DFT results

Task: estimate the r2SCAN+rVV10 result for monoclinic ZnInO(PO4) (C2/c).
Answer: average volume per atom 12 A^3/atom

Task: estimate the r²SCAN result for triclinic Na3LiWO5 (P-1).
Answer: average volume per atom 11 A^3/atom

Q: What does r²SCAN give for hexagonal Sc3V2Si3 (P6_3/mcm)?
A: The average volume per atom is 17 A^3/atom.

Q: What does r²SCAN give for Mn6GeSi (P4/mmm)?
A: The average volume per atom is 12 A^3/atom.

Q: What does HSE06 give for triclinic TlSrPb2SnV3O12 (P-1)?
A: The average volume per atom is 18 A^3/atom.

Q: What does r²SCAN give for tetragonal Ni5AlSi (P4/mmm)?
A: The average volume per atom is 11 A^3/atom.

Q: What does HSE06 give for rhombohedral Ga2(SeO4)3 (R-3)?
A: The average volume per atom is 14 A^3/atom.

Q: What does r²SCAN give for triclinic AlPaBr4Cl3F (P1)?
A: The average volume per atom is 34 A^3/atom.

Q: What does r²SCAN give for trigonal Ti4Pt2B9 (P3m1) (spin-paired calculation)?
A: The average volume per atom is 9 A^3/atom.

Q: What does r²SCAN give for hexagonal Sc6CoTe2 (P-62m)?
A: The average volume per atom is 22 A^3/atom.

Task: estimate the HSE06 result for monoclinic NaSr4Y(BO3)4 (P2/m).
Answer: average volume per atom 13 A^3/atom

Q: What does r2SCAN+rVV10 give for monoclinic CsCdInS3 (C2/c)?
A: The average volume per atom is 29 A^3/atom.

Task: estimate the r²SCAN result for Ag2Ta4O11 (C2/c).
Answer: average volume per atom 13 A^3/atom

Q: What does r²SCAN give for Zr2PbC (P63/mmc)?
A: The average volume per atom is 19 A^3/atom.

Q: What does r2SCAN+rVV10 give for SnV2I6 (R3m)?
A: The average volume per atom is 35 A^3/atom.

Q: What does r²SCAN give for orthorhombic Zr3NiSb7 (Pnma)?
A: The average volume per atom is 23 A^3/atom.
Experimentally, it has a volume of 22.50 Å³/atom (295 K, diffraction).

Q: What does HSE06+D3 give for LuYMg2O4F2 (R3m)?
A: The average volume per atom is 12 A^3/atom.

Task: estimate the r²SCAN result for rhombohedral CoCu7Al6 (R-3m).
Answer: average volume per atom 12 A^3/atom

Q: What does r2SCAN+rVV10 give for ScInB (P-3m1)?
A: The average volume per atom is 16 A^3/atom.

Task: estimate the HSE06 result for AgB3O5 (P212121).
Answer: average volume per atom 13 A^3/atom

Task: estimate the r2SCAN+D4 result for orthorhombic TiS5 (Cmcm).
Answer: average volume per atom 20 A^3/atom

Task: estimate the r²SCAN result for orthorhombic Ni8PdPt3Ir4O32 (Pmm2).
Answer: average volume per atom 10 A^3/atom

Task: estimate the r²SCAN result for orthorhombic Be2WMoN4 (Pmn2_1).
Answer: average volume per atom 9 A^3/atom

Task: estimate the r²SCAN result for orthorhombic PdBi2 (Pnnm).
Answer: average volume per atom 27 A^3/atom
In the lab, PdBi2 (I4/mmm) shows a volume of 24.46 Å³/atom (diffraction).